At the r2SCAN+U level, MgW2O6 in C2/c shows a formation energy of -2.29 eV/atom.
According to r2SCAN, MnCaO2 in I-42d, No. 122 has a B0 of 100 GPa.
At the r2SCAN level, YSr4CsAs4 in Pmc21, No. 26 shows a magnetic moment of 0.00 μB per atom.
According to r2SCAN+rVV10, Mn2CoS3 in R-3m, No. 166 has a calculated density of 4.55 g/cm^3, a formation energy ΔEcp relative to the most competing phases of 62 meV per atom and an E_coh per atom of 4.36 eV/atom.
According to r2SCAN, Mn2Mg3N4 in C2/c, No. 15 has a magnetic moment of 0.00 μB per atom.
According to r2SCAN, ScCaCF in P4/nmm, No. 129 has a formation energy of -1.75 eV/atom.
At the r2SCAN+U+rVV10 level, CuSeO4 in Pnma, No. 62 shows a formation energy of -0.79 eV/atom. Experiment gives CuSeO4 (phase not stated) a formation enthalpy of -114.36 kcal/mol (298 K).
At the r2SCAN level, BeMn5B2 in I4/mcm, No. 140 shows a shear modulus of elasticity of 135 GPa and a Young's modulus of elasticity of 314 GPa.
According to r2SCAN, the (21-30) face of NiFe3 in P63/mmc, No. 194 has a work function φ of 4.08 eV.
According to r2SCAN+rVV10, Sn7Ag3 in Im-3m, No. 229 has an atomic volume of 24.7 Å3/atom.
According to r2SCAN, Ni5P4 in P3m1 has an atomic volume of 12.8 Å3/atom. Experimentally, Ni5P4 (P63mc) has a volume of 12.20 Å³/atom (293 K, diffraction).
According to r2SCAN, Mo16V3GaS32 in P-43m, No. 215 has a largest local moment of 1.71 μ_B, a saturation magnetization of 0.12 T and an energetic preference for ferromagnetism over the lowest-lying alternative ordering of 9 meV per magnetic atom.